DFT (PBE) gives 3R-silver chromite (remark: not the ground state) a maximum spin magnetic moment on a single atom of 2.822 μ_B.
DFT (PBE) gives the (11-20) surface of GaAlO3 (R-3) (7.3 Å film) an E_vac − E_CBM of 4.65 eV.
DFT (PBE) predicts that the (110) surface of beta-tin Si (I41/amd) (8.5 Å film) has a surface formation energy of 1.14 J m⁻². In the lab, Si (Fd-3m) shows a surface energy of 1.81 J/m² (single crystal, (110) face, double cantilever beam).
DFT (PBE) predicts that rhombohedral TaNb2C3 (R32) has a density of states within about 0.4 eV of the Fermi energy of 0.737 states/eV per atom.
DFT (PBEsol) predicts that orthorhombic Al4BSb2As3 (Imm2) has a crystal density of 4.203 g/cm^3, a mean NN distance of 2.385 Å, a unit-cell parameter a of 3.996 Å, a b-axis lattice constant of 20.20 Å, a c of 5.747 Å and a ⟨d_NN⟩ for Sb of 2.277 Å.
DFT (PBEsol) predicts that the point defect O(Cl) (next to 6 K) in trigonal K2NaCl3 (P-3m1) (1 in 12) has an energy of substitution of 3.09 eV.
RPBE predicts that the (010) surface of ZrP2 (Pnma) (3.5 Å film) has a density of states within about 0.2 eV of the Fermi energy of 0.321 states/eV per atom.
DFT (PBE) gives the (001) surface of Ni3Al4 (C2/m) (4.6 Å film) a surface formation energy of 1.41 J m⁻².
r2SCAN meta-GGA gives the (111) surface plane of fcc gold (18.8 Å film) a density of states within about 0.2 eV of the Fermi energy of 0.270 states/eV per atom.
DFT (PBEsol) gives the point defect Ga(Te)^× in a sheet of Ga4TeSeS2 (32-atom cell) (remark: doubtful) a work function φ of 5.21 eV.
SevenNet-l3i5 (machine-learned potential) predicts that the (11-20) surface of Fe3Co2Ni (P-3m1) (8.0 Å film) has a surface formation energy of 2.30 J m⁻².
PET-MAD-S 1.6 (machine-learned potential) gives orthorhombic CdMg3SeS3 (Pmm2) a polycrystalline shear modulus in the Voigt-Reuss-Hill approximation of 19.36 GPa, an E_Hill of 52.08 GPa, a highest zone-center phonon frequency of the computed cell of 355.9 cm⁻¹, a ν_VRH of 0.345, a speed of sound (longitudinal, polycrystalline) of 5.137 km s⁻¹ and a transverse wave speed c_T in a polycrystalline solid of 2.498 km s⁻¹.
PBE+D3(BJ) predicts that P substituting for S (site 5 of 6) in Mo4S6SeTe (P3m1) (1 in 18) has a unit-cell parameter a of 3.209 Å, a c of 24.42 Å, a doped-site bond distance d_avg, averaged over the 3 nearest neighbours of 2.430 Å and a change in average atomic volume of -0.642 %.
DFT (PBEsol) gives the (110) surface of ScTaFe (Fmmm) (9.0 Å film) (remark: doubtful) a surface formation energy of 2.36 J m⁻².
PET-OMat-S (machine-learned potential) predicts that the point defect Si(Sb) in orthorhombic Al3As2Sb (Imm2) (1 in 5) has an energy of substitution of 0.89 eV.
HSE06 hybrid DFT gives the point defect V(Al)^× (next to 1 N and 3 O) in rhombohedral Al3NO3 (R-3m) (28-atom cell) a total spin moment per cell of 3 μ_B and a maximum spin magnetic moment on a single atom of 0.642 μ_B.
DFT-LDA predicts that monoclinic Sb2SeTe2 (Cm) (remark: doubtful: the gap is so narrow that the bands may be crossed or inverted) has a calculated minimum direct band gap of 0.124 eV. When Sb2SeTe2 (alloy, R-3m) is measured, the band gap is 0.38 eV (4.2 K, infrared transmission).
HSE06 hybrid DFT gives the (110) surface of AlSb (F-43m) (8.7 Å film) an E_vac − E_CBM of 3.98 eV. In the lab, it shows an electron affinity of 3.65 eV (single crystal, (110) face, photoelectric threshold minus gap).
DFT (PBEsol) gives the point defect Sn(Ti) in tetragonal Sr2HfTiO6 (I4/m) (1 in 4) a unit-cell parameter a of 5.625 Å, a c of 8.089 Å, a doped-site bond distance d_avg, averaged over the 6 nearest neighbours of 2.038 Å and a change in average atomic volume of 1.465 %.
vdW-DF-cx gives monoclinic Sn5S7Se3 (Cm) an electron effective mass of 0.32 m_0.
DFT-LDA gives Ge2BiSbTe5 (Cm) a ΔE_f of -0.07 eV atom⁻¹.
DFT-LDA gives triclinic Si3GeN4O2 (P1) (remark: doubtful: it includes the strain energy of another functional's geometry) a Si2N2O–Ge2N2O mixing energy (Cmc21 endmembers as reference) of 1.947 meV/atom.
DFT (PBE) gives monoclinic CuGaSeTe (Cc) a bulk elastic modulus of 54 GPa.
PET-MAD-S 1.6 (machine-learned potential) predicts that the point defect Al(Pt)^× in FeSi-type PtAl (32-atom cell, Pt-rich) has a ΔE_f of 4.12 eV.